Simulation summary

We ran r²SCAN+U on La5V2O12 (space group C2) (remark: the magnetic order is undecided) and found that its highest magnetic moment on any atom is 0.75 μB, its magnetization is 0.04 T and its magnetic energy difference ΔE = E_other − EFM (lowest-energy other order) is 0.0 meV per magnetic atom. In the lab, SrWO4 (I41/a) shows a thermal conductivity of 3 W/(m K) (single crystal, 298 K). When cubic strontium tungstate (SrWO4) (space group Ia-3d) (temperature: 300) is calculated with Boltzmann equation in r²SCAN+U, the Tr(κph)/3 at 300 K from the phonon Boltzmann equation at the r2SCAN+U level is 0.91 W m-1 K-1, the r2SCAN+U BTE phonon thermal conductivity κph in the direction of poorest heat conduction at 300 K is 0.91 W m-1 K-1, the κL,max/κL,min at 300 K from the r²SCAN+U phonon BTE is 1.00, the r2SCAN+U average phonon linewidth-to-frequency ratio at 300 K is 5.7 % and the off-diagonal share of the phonon thermal conductivity at 300 K (Hubbard-corrected r2SCAN) is 58 %. When chalcopyrite ZnGeSb2 is calculated with HSE06, the magnetic moment is 0.00 μB/atom. We ran r²SCAN+rVV10 on monoclinic CsAgSiTe3 (space group C2/m) and found that its density is 4.90 g cm⁻³, its energy relative to competing phases is 50 meV atom⁻¹ and its E_coh is 3.15 eV atom⁻¹. We ran r²SCAN on spinel CoFe2S4 (space group Fd-3m) and found that its density is 4.21 g cm⁻³, its energy relative to competing phases is 72 meV atom⁻¹, its E_coh is 4.18 eV atom⁻¹ and its density of states at the Fermi energy is 0.83 per eV per atom. When half-Heusler MgCuSb (space group F-43m) is calculated with r²SCAN+rVV10, the incompressibility is 78 GPa. When triclinic In5ZrO6(OH)6 (space group P1) is calculated with r²SCAN, the calculated bandgap is 0.00 eV. When MgMoO4 (C2/m) is measured, the band gap is 4.97 eV (single crystal, optical absorption edge). We ran HSE06 on triclinic magnesium molybdate (MgMoO4) (space group P-1) and found that its calculated lowest direct bandgap is 4.28 eV and its density is 4.68 g cm⁻³. We ran r²SCAN on the (010) triclinic GeSiO(PO4)2 surface (space group P1) and found that its specific surface energy is 0.69 J/m². We ran r²SCAN+U on triclinic Cu2Ta4O11 (space group P1) and found that its E_f is -2.68 eV atom⁻¹. We ran r²SCAN+rVV10 on rhombohedral HgCd4Te5 (space group R3m) and found that its incompressibility is 43 GPa. We ran strained cells' levels (r²SCAN, without spin-orbit coupling) on Hg2As3P (space group C2) and found that its valence-band deformation potential is 1.2 eV. We ran vdW-DF3-opt2 on Ta2Tl2CS2 (space group R-3m) and found that its E_f is -0.72 eV atom⁻¹. Experimentally, LiBeP (P4/nmm) has a density of 1.98 g/cm³ (anti-PbFCl type). When tetragonal LiBeP (space group P4/nmm) is calculated with r²SCAN+rVV10, the density is 2.01 g cm⁻³, the energy relative to competing phases is -127 meV atom⁻¹ and the E_coh is 3.68 eV atom⁻¹. When pyrite-type PbO2 (space group Pa-3) is calculated with r²SCAN, the magnetic moment is 0.00 μB/atom. When the (11-22) trigonal Bi2Sb surface (space group P-3m1) is calculated with r²SCAN+rVV10, the specific surface energy is 0.42 J/m². We ran r²SCANh, of the electrons alone, at long wavelengths on monoclinic Ca2Hg2Ti3GeO12 (space group P21/c) and found that its refractive index n is 2.364 and its Δn is 0.087. When the (104) tetragonal TiV2Cu surface (space group P4/nmm) is calculated with r²SCAN, the electron work function is 4.48 eV. Measurements on Rb2Si4O9 (phase not stated) find a formation enthalpy of -1030 kcal/mol (298 K). When triclinic Rb2Si4O9 (space group P-1) is calculated with r²SCAN, the E_f is -2.84 eV atom⁻¹. We ran HSE06 on tetragonal TiSn5O12 (space group P-421m) and found that its calculated bandgap is 2.84 eV. When rhombohedral nitric acid monohydrate ((H3O)NO3) (space group R3c) is calculated with BSE on r²SCAN, the linear dichroism at the N 1s absorption edge is 21.76 Mb and the BSE core-exciton binding energy of the first N K-edge peak is 7.0 eV. We ran r²SCAN on orthorhombic Sc2AlSi2 (space group Immm) and found that its E_f is -0.73 eV atom⁻¹. We ran r²SCAN+rVV10 with the gap of HSE06, with independent particles on monoclinic zirconium triselenide (ZrSe3) (space group P21/m) and found that its maximum principal long-wavelength index of refraction is 3.39 and its Wemple–DiDomenico oscillator energy is 3.9 eV. When NaLi3Cu2Sn2 (space group I-42d) is calculated with r²SCAN, for the best-conducting or the mean polarisation, the lowest plasmon energy for the most conductive or the average polarisation is 2.13 eV. We ran Boltzmann transport at a constant relaxation time (r²SCAN's bands fitted to HSE06's, with spin-orbit coupling) on rhombohedral tetraarsenic trisulfide (As4S3) (space group R3m) (temperature: 600, bands: hse06, doping: 21) and found that its n-type Seebeck coefficient S (CRTA, n = 10²¹ cm⁻³, T = 600 K) is -80 uV/K, its conductivity effective mass m*c at 600 K for an electron concentration of 10²¹ cm⁻³ is 1.48 mₑ, its n-type Fermi surface complexity factor Nv*K* (10²¹ cm⁻³, 600 K) is 0.9, its doping-optimized n-type power factor at 600 K for a 10 fs scattering time is 15.1 μW/(cm K²), its maximum n-type power factor along the best axis at 600 K (τ = 10 fs) is 23.8 μW/(cm K²) and its thermoelectric power factor (PF) anisotropy ratio, best/worst axis, with electron doping optimized for the best axis (T = 600 K) is 3.2. We ran r²SCAN+U on FeAl(BO3)2 (space group R32) and found that its magnetic moment is 0.00 μB/atom. We ran HSE06 with spin-orbit coupling on monoclinic chlorofluoromethane (CH2ClF) (space group P21) and found that its HSE06 spin splitting at the conduction band minimum is 0.000 meV, its HSE06 band gap including spin-orbit coupling is 7.70 eV, its HSE06 share of the spin texture along one axis near the VBM is 100 %, its spin splitting at the top of the valence band with the HSE06 hybrid functional is 8 meV, its VBM k-linear spin-splitting strength (HSE06+SOC) is 0.09 eV Å and its linear-in-k spin-splitting parameter of the conduction band edge from HSE06 is 0.01 eV Å. We ran r²SCAN+rVV10 on rhombohedral Co3Te8 (space group R-3) and found that its incompressibility is 62 GPa. We ran HSE06 on orthorhombic Zn7Ga24O4N26 (space group Imm2) and found that its calculated bandgap is 2.28 eV. When CdGa4As4S (space group R3m) is calculated with r²SCAN, the modulus of rigidity is 40 GPa and the E-modulus is 100 GPa. When tetragonal Tl4PbTeBr8 (space group I-4) is calculated with r²SCAN+rVV10, the E_f is -0.83 eV atom⁻¹. We ran r²SCAN on rhombohedral AlSiCN (space group R3m) and found that its modulus of rigidity is 159 GPa and its E-modulus is 382 GPa.